- BaSrHf2O6 [Fm-3m]: LDA frequency of the lowest Γ-point optical mode (negative values denote imaginary frequencies) -148.0 cm^-1
- rhombohedral BTO, ε_[0001] = -1.5%, uniaxial: RPBE frequency of the lowest Γ-point optical mode (negative values denote imaginary frequencies) 137.5 cm^-1, mean electronic dielectric constant ε∞ 5.289, isotropically averaged refractive index n(λ → ∞) 2.300, ne − no -0.172; vs observed: unstrained BaTiO3 (P4mm): electronic permittivity 5.76 (approximate, square of visible refractive index 2.4), refractive index 2.365 (at 546 nm), size of the birefringence 0.097 (single crystal, at 450 nm)
- trigonal ScInN2 [P3m1, #156]: MACE-MPA-0 (machine-learned potential) frequency of the lowest Γ-point optical mode (negative values denote imaginary frequencies) 113.2 cm^-1
- cubic perovskite cesium cadmium fluoride, -1% equibiaxial strain in (001): r²SCAN frequency of the lowest Γ-point optical mode (negative values denote imaginary frequencies) 83.12 cm^-1
- InGaPAs [P3m1], +2.4% biaxial strain in the (0001) plane, other dimensions held: GGA-PBEsol frequency of the lowest Γ-point optical mode (negative values denote imaginary frequencies) 52.40 cm^-1
- Sr2MnPtO6 [P4/mmm]: PET-OMat-S (machine-learned potential) frequency of the lowest Γ-point optical mode (negative values denote imaginary frequencies) -258.7 cm^-1
- rhombohedral CsO3Cl [R3m, #160], -1.5% equibiaxial strain in (11-20): GGA-PBE frequency of the lowest Γ-point optical mode (negative values denote imaginary frequencies) 58.99 cm^-1, mean electronic dielectric constant ε∞ 2.406, isotropically averaged refractive index n(λ → ∞) 1.551; vs observed: unstrained CsO3Cl (R3m): refractive index 1.508 (powder, at 589 nm, along c, grain immersion in white light)
- double perovskite strontium magnesium tungstate [I4/m, #87], +1% equibiaxial strain in (001): r²SCAN frequency of the lowest Γ-point optical mode (negative values denote imaginary frequencies) -47.56 cm^-1
- tetragonal LaTeCl [P4/nmm, #129], -3.6% uniaxial deformation along [110], cell otherwise fixed: r²SCAN frequency of the lowest Γ-point optical mode (negative values denote imaginary frequencies) 64.55 cm^-1
- RbLi2CuS2 [P-6m2]: SevenNet-0 (machine-learned potential) frequency of the lowest Γ-point optical mode (negative values denote imaginary frequencies) -218.8 cm^-1
- NaICl2 [R-3m]: GGA-PBEsol frequency of the lowest Γ-point optical mode (negative values denote imaginary frequencies) -40.81 cm^-1
- A-type gadolinia, -4.5% uniaxial deformation along [1-100], cell otherwise fixed: GGA-PBEsol frequency of the lowest Γ-point optical mode (negative values denote imaginary frequencies) 107.5 cm^-1